Crystal; Symmetry; System; Theory; Remark; Result; experimental value
pyrochlore Cd₂Ta₂O₇; -; Mg in an interstitial position (Mgᵢ); a hydrogen-like model (on r2SCAN's band mass); a hydrogen-like estimate; "donor transition level below the conduction band minimum 0.00 eV; trap depth of the deepest defect level, relative to the nearest band edge 0.00 eV"; -
rhombohedral NiCo₃As₃S₅; R3; -; DFT-r2SCAN; -; mean atomic volume 14.5 Å³/atom; -
orthorhombic Ba₂CdAs₂(023) slab; Cmc2₁; -; r2SCAN+rVV10; may be polar; specific surface energy 0.73 J m-2; -
BaIn2Sb4; Pnma; -; a search for surface states (r2SCAN+rVV10); a narrow gap among heavy atoms, without spin-orbit coupling; "theoretical energy depth to which empty surface states extend into the bandgap 0.00 eV; theoretical extension of filled surface states into the gap from the valence band edge 0.00 eV; theoretical total extent of surface states into the band gap 0.00 eV"; -
Li4VS4; Pnma; -; r2SCAN+rVV10; the magnetic order is undecided; magnetic moment per atom 0.11 μ_B/atom; -
monoclinic Zr₈N₇(221) slab; C2/m; -; DFT-r2SCAN; -; vacuum work function 2.45 eV; -
K2NiF4-type Sr₂TiO₄; -; without spin polarization; DFT-r2SCAN; -; mean atomic volume 13.6 Å³/atom; Sr2TiO4 (I4/mmm): volume 13.58 Å³/atom (diffraction)
orthorhombic MgCrO₄; Cmcm; -; DFT-r2SCAN; -; ΔEf -2.29 eV atom⁻¹; MgCrO4 (phase not stated): formation enthalpy -1342.8 kJ/mol, or -2.3195 eV/atom (298 K)